## La2LiO6Ta (P2_1/c)
HSE06 results
length of lattice vector a: 5.612 angstrom
cell length b: 5.803 angstrom
c-axis length: 9.703 angstrom
ρ: 7.199 g/cm3
avg. NN distance r_NN: 2.081 angstrom
lattice angle β of the conventional cell: 124.9 °
observed: a = 5.621, b = 5.776 Å (powder X-ray diffraction, on the paper's own axes)

## CaLaZn (I4mm)
PBEsol results
length of lattice vector a: 3.608 angstrom
c-axis length: 13.36 angstrom
ρ: 4.667 g/cm3
avg. NN distance r_NN: 3.129 angstrom

## Ge4HfNi4Zr2 (Immm), -0.5% uniaxial strain parallel to [100]
r²SCAN results
length of lattice vector a: 3.893 angstrom
cell length b: 6.489 angstrom
c-axis length: 12.93 angstrom
ρ: 9.008 g/cm3
avg. NN distance r_NN: 2.492 angstrom
shortest bond length from Hf to its first coordination sphere: 2.747 angstrom

## ordered W0.5Mo0.5PSb (Cm), (001) biaxial strain, ε = -1.2%
r²SCAN results
length of lattice vector a: 11.90 angstrom
cell length b: 3.246 angstrom
c-axis length: 5.495 angstrom
ρ: 9.160 g/cm3
avg. NN distance r_NN: 2.495 angstrom
shortest bond length from W to its first coordination sphere: 2.477 angstrom

## Sc2O3 (P63mc), at 12 GPa
r²SCAN results
length of lattice vector a: 6.984 angstrom
c-axis length: 5.124 angstrom
ρ: 4.231 g/cm3
avg. NN distance r_NN: 1.989 angstrom
mean first-shell distance at the Sc site: 2.202 angstrom
observed: Sc2O3 (cubic, Ia-3) at ambient pressure: density 3.86 g/cm³ (293 K)

## C5MoSi2Ti2 (P3m1), P3m1 atomic arrangement with 25% mixed pairs
r²SCAN results
length of lattice vector a: 3.191 angstrom
c-axis length: 13.57 angstrom
ρ: 4.273 g/cm3
avg. NN distance r_NN: 1.939 angstrom

## C14H10N4O4 (P-1), -0.8% uniaxial strain parallel to [100]
r2SCAN+D3(BJ) results
length of lattice vector a: 3.597 angstrom
cell length b: 7.531 angstrom
c-axis length: 12.29 angstrom
ρ: 1.536 g/cm3
avg. NN distance r_NN: 1.139 angstrom
shortest bond length from C to its first coordination sphere: 1.080 angstrom
observed: C14H10N4O4 (P-1): a = 3.684, b = 7.582, c = 12.451 Å (single crystal, 298 K, single-crystal X-ray diffraction, on the paper's own axes)

## Mn3Ta5 (P4/mmm)
r²SCAN results
length of lattice vector a: 3.081 angstrom
c-axis length: 12.80 angstrom
ρ: 14.61 g/cm3
avg. NN distance r_NN: 2.650 angstrom

## Cu2GeSe3 (copper germanium selenide) (Cc), +0.5% uniaxial strain parallel to [100]
PBEsol results
length of lattice vector a: 6.791 angstrom
cell length b: 11.74 angstrom
c-axis length: 6.811 angstrom
ρ: 5.668 g/cm3
avg. NN distance r_NN: 2.378 angstrom
shortest bond length from Se to its first coordination sphere: 2.372 angstrom
observed: Cu2GeSe3 (Cc): a = 6.77, b = 11.862, c = 6.771 Å (single crystal, 293 K, single-crystal X-ray diffraction, on the paper's own axes); unstrained Cu2GeSe3 (tetragonal): density 5.57 g/cm³ (experimental, not X-ray)

## RbPbCl3 (rubidium lead trichloride) (R-3)
HSE06 results
length of lattice vector a: 7.755 angstrom
c-axis length: 21.43 angstrom
ρ: 3.561 g/cm3
avg. NN distance r_NN: 2.927 angstrom
shortest bond length from Rb to its first coordination sphere: 3.262 angstrom
longest Rb bond length in the first coordination shell: 3.387 angstrom

## Ag2Al9Cu4 (C2/m), +1.5% uniaxial strain parallel to [010]
r²SCAN results
length of lattice vector a: 4.719 angstrom
cell length b: 13.58 angstrom
c-axis length: 6.917 angstrom
ρ: 5.351 g/cm3
avg. NN distance r_NN: 2.625 angstrom
shortest bond length from Cu to its first coordination sphere: 2.574 angstrom

## AgCoCuNi (Pmm2), +0.5% uniaxial strain parallel to [001]
PBEsol results
length of lattice vector a: 2.566 angstrom
cell length b: 4.281 angstrom
c-axis length: 4.482 angstrom
ρ: 9.748 g/cm3
avg. NN distance r_NN: 2.512 angstrom
shortest bond length from Cu to its first coordination sphere: 2.561 angstrom